Simulation summary

Within r2SCAN, Ga2AlN3 (P3m1) (at 5 GPa) is found to have a calculated band gap of 2.94 eV. Measurements on Ga2AlN3 (alloy, P63mc) find a band gap of 4.09 eV (film, photoluminescence peak).
tetragonal YC2 (I4/mmm) (-1% biaxial strain in the (001) plane) was studied in rSCAN, where its calculated band gap equals 0.00 eV. Experiment gives unstrained YC2 (I4/mmm) a band gap of 0 eV (a metal, no gap).
Ba2Cu2Cd2S5 (C2/m) was studied in HISS, where its calculated band gap equals 2.70 eV. Experiment gives it a band gap of 2.21 eV (UV-vis diffuse reflectance).
ordered W0.25Mo0.75N (P3m1) was studied in HISS+SOC (remark: doubtful: the cell isn't fully relaxed), where its calculated band gap equals 0.00 eV.
Within evGW0@PBEsol, Sr2NH (strontium nitride hydride) (P-3m1) is found to have a calculated band gap of 2.72 eV.
Within PBE0-1/3, Sr6Te2S3Se (C2) is found to have a calculated band gap of 3.92 eV.
Within HISS, SbAlF6 (R-3) (constrained to the IrAlF6 lattice) is found to have a calculated band gap of 6.10 eV.
Within HSE06, MgGa2HfO6 (R3) is found to have a calculated band gap of 5.43 eV.
InPbTe (C2/m) was studied in HSE06, where its calculated band gap equals 0.00 eV.
SrRuIrO6 (P312) was studied in PBEsol+SOC, where its calculated band gap equals 0.00 eV.
Within r2SCAN+rVV10, TiAg2In4 (P4/mmm) is found to have a calculated band gap of 0.00 eV.
Within HISS, NbPdGeSi (Pmn2_1) is found to have a calculated band gap of 0.00 eV.
Within DD-r2SCANH, BaHfN2O8 (C2/m) is found to have a calculated band gap of 6.80 eV.
Within HSE06, GaAl3As4 (P-43m) (-1.5% biaxial strain in the (001) plane) is found to have a calculated band gap of 1.91 eV. In the lab, unstrained Ga0.25Al0.75As (alloy, F-43m) shows a band gap of 2.0 eV (300 K, indirect, Schottky barrier photoresponse).
Within PBEsol+U, Ca3Bi2 (P-3m1) is found to have a calculated band gap of 0.34 eV.
CaLaPdGa (F-43m) was studied in PBEsol, where its calculated band gap equals 0.00 eV.
Within optB88-vdW, GaAl2BSb4 (P3m1) is found to have a calculated band gap of 0.00 eV.
ordered GaP0.5Sb0.5 (P3m1) (uniaxially strained by -0.5% along [1-100]) was studied in mBEEF, where its calculated band gap equals 0.00 eV.
Within r2SCAN, monoclinic gallia is found to have a calculated band gap of 3.02 eV. As measured, it has a band gap of 4.6 eV (beta, monoclinic, powder, 300 K, diffuse reflectance).
Within MS2, CaHe2TiF6 (Fm-3m) is found to have a calculated band gap of 5.41 eV.
α-Sn (Fd-3m) was studied in SCAN, where its calculated band gap equals 0.00 eV. Experiment gives it a band gap of 0.0 eV (α, 0 K).
LaY4Au (P4/mmm) was studied in r2SCAN, where its calculated band gap equals 0.00 eV.
Within HSE06, 4H-zinc(II) sulfide (uniaxially strained by -0.8% along [0001]) is found to have a calculated band gap of 3.47 eV. As measured, unstrained ZnS (4H, P63mc) has a band gap of 3.85 eV.
Within rev-vdW-DF2, Ti2MoB2 (P4/mbm) is found to have a calculated band gap of 0.00 eV.